Compound & Space group & System & Method & Remark & Theoretical VBM–CBM gap [eV] & expt. \\
\hline
NbSiC2 & P63mc & - & BLYP & - & 0.0 & - \\
BiSbSeTe2 & R3m, #160 & - & GW (G0W0@PBEsol) & doubtful: the gap is so narrow that the bands may be crossed or inverted & 0.1 & - \\
BaAl2TiO6 & R32, #155 & - & GGA-PBE & - & 1.6 & - \\
4H-SnS2 & P63mc & +0.8% biaxial strain in the (0001) plane & GW (G0W0@PBE) & - & 1.8 & unstrained SnS2 (4-layer polytype, P63mc): band gap 2.22 eV (optical absorption) \\
MgCd2Zn5Te8 & P3m1, #156 & - & HSE06@PBE & - & 1.6 & - \\
HfZrS2Se2 & - & atomically thin sheet, in-plane ε_xx = ε_yy = +1% & HSE06@PBE & - & 1.6 & - \\
Na2HgO2 & I4/mmm, #139 & strained +3.6% in shear between [100] and [001] & GW (G0W0@PBEsol) & - & 3.5 & - \\
Pb2ZrTiO6 & P4mm & -3% biaxial strain in the (001) plane & revPBE & - & 2.5 & - \\
MgBr2 & R-3m, #166 & same cell size and shape as MgCl2 & GW (G0W0@PBEsol) & - & 6.7 & unstrained MgBr2 (P-3m1): band gap 8.2 eV \\
VGeSi & Fdd2, #43 & same cell size and shape as MoGeSi & r²SCAN & - & 0.0 & - \\
Ti2ZrMoSi4 & Pm & - & r²SCAN & - & 0.0 & - \\
LaAlO3 & P3m1, #156 & - & GGA-PBE & - & 2.1 & LaAlO3 (R-3c): band gap 5.6 eV (single crystal, optical measurement) \\